Calculations on monoclinic intermetallic RhCu2Sn (C2/m) with DFT-PBEsol yield a volume of 14.0 Å³/atom. With DFT-PBEsol, we obtain for antiperovskite La3InO (Pm-3m) (+1.5% uniaxial strain along [110]) a volume of 25.3 Å³/atom. With DFT-r2SCAN, we obtain for θ-manganese mononitride (uniaxial strain ε = +1.5% along [110]) a volume of 9.2 Å³/atom. With DFT-HSE06, we obtain for monoclinic AgHg2InTeSe3 (Cm) a volume of 30.3 Å³/atom. Calculations on Ag2CrO2 (P-3m1) with BLYP yield a volume of 14.1 Å³/atom. With DFT-PBEsol, we obtain for Cu2ZnGeTe3S (Cm) (+3.6% uniaxial strain along [010]) a volume of 24.6 Å³/atom. With r²SCAN+D3(BJ), we obtain for Au2Ga2Te3Se (C2) (-3.6% biaxial strain in the (001) plane) a volume of 27.2 Å³/atom. With DFT-PBEsol, we obtain for tetragonal calcium gold nitride (CaAuN) (P42/mmc) a volume of 17.1 Å³/atom. With r²SCAN+rVV10, we obtain for rhombohedral intermetallic Mo2CrMn3 (R-3m) ((0001) in-plane biaxial strain of -0.5%) a volume of 12.2 Å³/atom. Calculations on tetragonal ordered AlP0.4As0.6 (I-4m2) ((110) in-plane biaxial strain of -1%) with PET-MAD-S 1.6 (machine-learned potential) yield a volume of 21.7 Å³/atom. Calculations on Y2ZnAl (P4/mmm) with optB88-vdW yield a volume of 23.0 Å³/atom. With DFT (LDA), we obtain for tetragonal K2Na2SSe (P4mm) a volume of 25.3 Å³/atom. Calculations on tetragonal In2AlNSb2 (I-4m2) with PET-OMAD-S (machine-learned potential) yield a volume of 25.2 Å³/atom. With optB88-vdW, we obtain for hexagonal barium silver germanide (BaAg2Ge3) (P6/mmm) a volume of 22.9 Å³/atom. Calculations on hexagonal intermetallic ZrPtGa (P63/mmc) (uniaxial strain ε = -0.75% along [11-20]) with r²SCAN+SOC yield a volume of 17.1 Å³/atom. Calculations on Pb5Se4Te (R-3m) (-1% biaxial strain in the (0001) plane) with DFT-r2SCAN yield a volume of 30.2 Å³/atom. Calculations on cubic intermetallic MgLaZnIn (F-43m) with DFT-r2SCAN yield a volume of 24.5 Å³/atom. With DFT-r2SCAN, we obtain for PdGeF6 (R-3m) (remark: doubtful: it relaxed to a cell whose proportions differ from the given one's by over 8%) a volume of 15.2 Å³/atom. Calculations on orthorhombic Mg3V2O8 (magnesium orthovanadate) (Cmce) ((001) in-plane biaxial strain of -1%) with DFT-r2SCAN yield a volume of 10.9 Å³/atom. Calculations on monoclinic BaSrAg2S2Se (Cm) with PET-OMat-S (machine-learned potential) yield a volume of 27.6 Å³/atom. Calculations on tetragonal yttrium scandium indium nitride (YScInN3) (I4mm) ((001) in-plane biaxial strain of +0.8%) with DFT-r2SCAN yield a volume of 13.1 Å³/atom. With PET-OMat-S (machine-learned potential), we obtain for orthorhombic Cd2InPN4 (Pmn21) a volume of 13.9 Å³/atom. Calculations on rhombohedral rhodium scandium aluminum sulfide (RhScAl2S6) (R-3) with PET-OMat-S (machine-learned potential) yield a volume of 18.9 Å³/atom. Calculations on trigonal Ga4Al2PSb5 (P3m1) with SG4 yield a volume of 27.2 Å³/atom. With PET-OMAD-S (machine-learned potential), we obtain for rock-salt magnesium selenide a volume of 20.2 Å³/atom. With PET-OMat-S (machine-learned potential), we obtain for MgHg4Se4Te (I-4m2) (+2.4% biaxial strain in the (001) plane) a volume of 31.5 Å³/atom. Calculations on monoclinic InBPSb (P21/m) with DFT-r2SCAN (remark: doubtful: it relaxed to a cell whose proportions differ from the given one's by over 8%) yield a volume of 22.4 Å³/atom. With DFT-r2SCAN, we obtain for hexagonal titanium ruthenium germanide (TiRuGe) (P-6m2) a volume of 15.0 Å³/atom. With DFT-HSE06, we obtain for hexagonal intermetallic MoIr (P-6m2) a volume of 14.5 Å³/atom. Experimentally, MoIr (Pmma) has a volume of 14.64 Å³/atom (diffraction). Calculations on rhombohedral CdB2GeO6 (R-3) with AM05 yield a volume of 9.8 Å³/atom. With AM05, we obtain for orthorhombic barium strontium copper arsenide (BaSrCuAs2) (Cmc21) a volume of 27.7 Å³/atom. Calculations on rhombohedral magnesium mercury zinc telluride (MgHg3ZnTe5) (R3m) with DFT-PBEsol yield a volume of 32.9 Å³/atom.